| Crystal | measured | Functional | Atomic volume [A^3/atom] |
|---|---|---|---|
| zinc-blende CdS | volume 24.81 Å³/atom (diffraction) | BLYP | 27.6 |